Simulation summary

We ran HSE06@PBE on an ordered Cd0.5Zn0.5Te(11-20) slab (P3m1, trigonal) (4.5 Å film) and found that its ionisation energy is 6.12 eV.

We ran GGA-PBE on CdMg2O3 (Immm, orthorhombic) and found that its calculated energy band gap is 1.70 eV.

When a B3Sb2As(100) slab (Imm2, orthorhombic) (7.2 Å film) is calculated with optB86b-vdW, the ionisation energy is 5.09 eV.

We ran r²SCAN on a neutral O vacancy (next to 2 Ta and 1 Y) in Ta2ScYO8 (P2, monoclinic) (24-atom cell) and found that its mean radial displacement of the defect's first coordination shell (positive outward) is -0.045 Å and its maximum host-atom displacement is 0.108 Å.

We ran r²SCAN on a FeMnV2(110) slab (P4/mmm, tetragonal) (4.0 Å film) (remark: doubtful) and found that its near-Fermi-level density of states (DOS, window half-width ≈ 0.2 eV) is 0.906 states/eV per atom.

When a delta-Ni2Si(010) slab (3.7 Å film) is calculated with PET-OMat-S (machine-learned potential), the surface energy γ is 1.92 J m-2.

We ran GGA-PBEsol on a substitutional C impurity (site 3 of 3) in open-framework Si (Si24) (Cmcm, orthorhombic) (1 in 36) and found that its calculated occupied-unoccupied gap is 0.112 eV.

When an ordered Ga0.5Al0.5P(11-20) slab (P3m1, trigonal) (3.9 Å film) is calculated with HSE06@PBE, the conduction band minimum below the vacuum level is 3.48 eV.

We ran GGA-PBEsol on LiAlSi2O6 (C2/c) and found that its mean separation ⟨d⟩ between lithium and its 6 closest neighbors is 2.202 Å.

When a L21 InCo2Fe(110) slab (4.2 Å film) is calculated with GGA-PBEsol, the near-Fermi-level density of states (DOS, window half-width ≈ 0.2 eV) is 1.259 states/eV per atom, the near-EF spin polarization is -52.46 % and the largest single-site spin moment (m_max) is 2.641 μ_B.

When the (001) surface of PdSi (P4/nmm) (15.1 Å film) is calculated with GGA-PBE, the surface energy γ is 0.91 J m-2.

When N at the O position in ordered Mg0.5Zn0.5O (R-3m, rhombohedral) (1 in 14) is calculated with GGA-PBEsol (remark: doubtful), the largest single-site spin moment (m_max) is 0.375 μ_B.

When an AgAu(11-20) slab (P-6m2, hexagonal) (8.7 Å film) is calculated with EAM (force field), the surface energy γ is 1.12 J m-2.

We ran GGA-PBEsol on S at the N position (next to 3 Al and 3 Sc) in AlScYN3 (P3m1, trigonal) (1 in 12) (remark: doubtful: it includes the strain energy of another functional's geometry) and found that its substitution energy E_sub is 1.00 eV.

We ran GGA-PBEsol on Cl at the S position (site 3 of 3) in TiHf2S3Se3 (P3m1, trigonal) (1 in 12) (remark: doubtful) and found that its cell spin magnetic moment is 0.000 μ_B and its largest single-site spin moment (m_max) is 0.000 μ_B.

In the lab, PtPb4 (P4/nbm) shows a volume of 26.55 Å³/atom (diffraction). When PtPb4 (P4/nbm) is calculated with EAM (force field) (remark: doubtful: it relaxed to a cell whose proportions differ from the given one's by over 8%), the mean atomic volume is 29.1 A^3/atom.

When a GaInPAs(11-20) slab (P3m1, trigonal) (8.1 Å film) is calculated with GGA-PBEsol, the avg. NN distance rNN is 2.421 Å, the slab thickness between the outermost nuclei is 7.007 Å and the minimum interatomic distance is 2.326 Å.

In the lab, bulk CrTe (B8_1 (NiAs type), P63/mmc) shows a band gap of 0 eV (metallic, no gap). When a NiAs-type CrTe(10-10) slab (7.0 Å film) is calculated with GGA-PBE, the calculated energy band gap is 0.00 eV.

We ran GGA-PBE on an In3NPAs(11-20) slab (P3m1, trigonal) (8.0 Å film) and found that its ionisation energy is 5.16 eV.

We ran r²SCAN on Ga at the Ge position in ordered Ge0.5Si0.5O2 (P-421m, tetragonal) (1 in 4) and found that its lattice parameter a is 4.307 Å, its c is 5.591 Å, its avg. dopant–NN distance (6 neighbors) is 1.936 Å and its change in average atomic volume is 1.110 %.

In the lab, bulk NbLiO3 (R3c) shows a band gap of 4.0 eV (approximate). When a NbLiO3(001) slab (C2/c, monoclinic) (14.7 Å film) is calculated with GGA-PBEsol, the calculated energy band gap is 2.77 eV.

We ran GGA-PBE on the (110) surface of L10 MnGa (P4/mmm) (5.8 Å film) and found that its net magnetic moment μ is 1.51 μB/atom.

When V2Nb4C3 (C2/m, monoclinic) is calculated with GGA-PBE, the lowest optical phonon frequency at Γ (imaginary shown as negative) is 148.3 cm⁻¹.

We ran PBE+D3 on SrBaLi2B6S12 (P1, triclinic) and found that its mean atomic volume is 21.3 A^3/atom.

We ran GGA-PBE on Pd2LaAs2 (I4/mmm, tetragonal) and found that its lattice parameter a is 4.352 Å and its c is 10.51 Å.

When Mn2ScS3 (Immm, orthorhombic) is calculated with DFT-LDA (remark: doubtful: it includes the strain energy of another functional's geometry), the E_mix (ref. ScS and MnS, both Fm-3m) is -1.239 meV atom⁻¹.

In experiments on Pd (fcc, Fm-3m), the mean surface energy is 2.1 J/m². We ran DFT-LDA on a Pd(110) slab (21.9 Å film) (remark: doubtful: it includes the strain energy of another functional's geometry) and found that its surface energy γ is 2.32 J m-2.

We ran GGA-PBE on Al at the Ge position in ordered Ge0.125Si0.875 (P-43m, cubic) (1 in 8) and found that its lattice parameter a is 5.512 Å, its avg. dopant–NN distance (4 neighbors) is 2.432 Å and its change in average atomic volume is 0.192 %.

We ran PET-OMat-S (machine-learned potential) on the (111) surface of NaTh3 (Pm-3m) (14.3 Å film) and found that its surface energy γ is 0.76 J m-2.

When ordered CsI0.25Br0.75 (Im-3m, cubic) is calculated with AM05, the formation energy per atom is -2.00 eV atom⁻¹.

We ran GGA-PBEsol on a SiC2(11-20) slab (P-3m1, trigonal) (4.4 Å film) and found that its avg. NN distance rNN is 1.570 Å, its slab thickness between the outermost nuclei is 3.097 Å and its minimum interatomic distance is 1.412 Å.

When Hf2SiGeO8 (Immm, orthorhombic) is calculated with GGA-PBEsol, the ρ is 7.621 g cm⁻³, the avg. NN distance rNN is 1.877 Å, the lattice parameter a is 6.010 Å, the unit-cell edge length b is 6.456 Å, the c is 6.578 Å and the mean separation ⟨d⟩ between silicon and its 6 closest neighbors is 1.842 Å.